Computed values

We ran DFT-r2SCAN on NdPt2Ge2 [P4/nmm] and found that its ρ is 11.88 g/cm³ and its N(EF) is 0.52 per eV per atom. We ran DFT-r2SCAN on EuTl2Sb2 [P-3m1] and found that its ρ is 7.98 g/cm³, its energy relative to competing phases is 105 meV/atom, its atomization energy per atom is 2.69 eV per atom and its N(EF) is 0.45 per eV per atom. We ran PBEsol on GaN: GaN with 1 F, 1 Mg and 2 H added, and 1 Ga and 1 N removed, in charge state +1, structure 84d67d and found that its energy relative to the initial configuration is -2.28 eV. We ran PBE on the Ru3Ge overlayer on Ru(0001) (+2% strain, 285 °C) and found that its centre of gravity of the d band is -1.45 eV, its lowest ΔE for place exchange with the second layer is 1.41 eV, its energy of CO adsorption is -1.93 eV and its C–O stretching frequency of atop CO is 1992 cm⁻¹. We ran DFT-r2SCAN on alpha-La2S3 and found that its volume is 25.3 Å^3/atom. In experiments on it, the volume is 25.78 Å³/atom (diffraction). When a (021) slab of Ir2NiYB2 [Cmmm, #65] (NSP calculation) is calculated with DFT-r2SCAN, the surface formation energy is 1.91 J/m2. When Cu7Hg2Ga7Cl32 [P1] is calculated with DFT-HSE06, the calculated Eg^SOC is 1.35 eV. When Al4BaLiO6N [P6_3mc, #186] is calculated with DFT-r2SCAN, the volume is 11.9 Å^3/atom.